First-principles data

[DFT (r2SCAN)] Sr2Ga2B2O5(BO3)2 (C2, No. 5): volume = 10.7 Å³ per atom
[r2SCAN+U+rVV10] ferric chloride (Imm2, No. 44): volume = 26.3 Å³ per atom [expt.: FeCl3 (R-3): volume 23.04 Å³/atom (diffraction)]
[DFT (r2SCAN)] TlLuO2 (R-3m, No. 166): volume = 16.2 Å³ per atom
[DFT (r2SCAN)] FrCuF3 (C2/c, No. 15): volume = 17.9 Å³ per atom